Calculated properties

crystal  space group  case  theory  remark  result  measured
spinel cadmium indate  -  gallium at the indium position, 1 in 16  DFT (r2SCAN)  -  computed width of the largest electronic gap close to EF 1.559 eV; computed E_LUMO − E_HOMO 1.559 eV  -
In3GaAl3P7  Cm  neutral In-on-Al antisite (site 2 of 3), 42-atom cell  DFT (r2SCAN)  -  computed width of the largest electronic gap close to EF 1.435 eV; computed E_LUMO − E_HOMO 1.435 eV  -
Br2 Cl4 Cs2 Sn1  I4/mmm  iodine at the bromine position, 1 in 8  HSE06+SOC  doubtful  computed width of the largest electronic gap close to EF 2.743 eV  -
Mg1 Pb3 S2 Se2  R3m  -  DFT (r2SCAN)  -  computed width of the largest electronic gap close to EF 0.609 eV; computed E_LUMO − E_HOMO 0.609 eV  -
Ge2 N2 O1  Cmc2_1  -  DD-r2SCANH  -  computed width of the largest electronic gap close to EF 5.571 eV; computed E_LUMO − E_HOMO 5.571 eV  -
nickel oxide (NiO)  R-3m  silicon at the oxygen position, 1 in 32  hybrid DFT (HSE06)  -  computed width of the largest electronic gap close to EF 1.707 eV; computed E_LUMO − E_HOMO 1.707 eV; total spin magnetic moment of the cell 0.000 μ_B; maximum local spin moment 1.706 μ_B  undoped NiO (R-3m): band gap = 4.0 eV (powder, O K-edge x-ray emission and absorption)
Bi2 O6 S1  C2/c  selenium at the sulfur position, 1 in 4  PBEsol+D3  -  computed width of the largest electronic gap close to EF 2.521 eV; computed E_LUMO − E_HOMO 2.521 eV  -
Ba1 Bi2 O6  Fddd  tungsten at the bismuth position, 1 in 8  SCAN+rVV10  -  computed width of the largest electronic gap close to EF 1.331 eV; computed E_LUMO − E_HOMO 0.000 eV  undoped Ba1 Bi2 O6 (P-31m): optical gap = 1.93 eV (diffuse reflectance)
YSc4Al2N7  C2/m  neutral Y-on-Sc antisite (site 1 of 2), 42-atom cell  hybrid DFT (HSE06)  -  computed width of the largest electronic gap close to EF 1.493 eV; computed E_LUMO − E_HOMO 1.493 eV  -
Cd1 O2 Sn1  Pm  neutral cadmium-site vacancy (site 3 of 3), 24-atom cell  MN15-L  -  computed width of the largest electronic gap close to EF 0.436 eV; computed E_LUMO − E_HOMO 0.436 eV  -
Ga2 O7 Si2  P2_1/c  -  SOGGA  -  computed width of the largest electronic gap close to EF 3.810 eV; computed E_LUMO − E_HOMO 3.810 eV  -
Pb4 S1 Se1 Te2  Pm  neutral antisite sulfur on the selenium sublattice, 32-atom cell  DFT (r2SCAN)  -  computed width of the largest electronic gap close to EF 0.447 eV; computed E_LUMO − E_HOMO 0.447 eV  -
Li1 O8 Sb3  P2_1/c  palladium at the lithium position, 1 in 4  DFT (r2SCAN)  doubtful: the moment doesn't fit the electron count, so bands are partly filled on this k-mesh  computed width of the largest electronic gap close to EF 0.420 eV; computed E_LUMO − E_HOMO 0.000 eV  -
cubic pyrochlore calcium pyroniobate  -  rhodium at the niobium position, 1 in 8  DFT-PBEsol  -  computed width of the largest electronic gap close to EF 1.376 eV; computed E_LUMO − E_HOMO 0.000 eV  undoped Ca2Nb2O7 (phase not stated): band gap = 4.3 eV (powder)
ordered Ga0.5Al0.5Sb  I-42d  tin at the antimony position, 1 in 16  hybrid DFT (HSE06)  -  computed width of the largest electronic gap close to EF 1.141 eV; computed E_LUMO − E_HOMO 0.000 eV  -
chalcopyrite zinc germanium nitride  -  -  GW (G0W0 from r2SCAN)  -  computed width of the largest electronic gap close to EF 2.966 eV; computed E_LUMO − E_HOMO 2.966 eV  ZnGeN2 (Pna21): band gap = 3.2 eV (powder, diffuse reflectance at room temperature)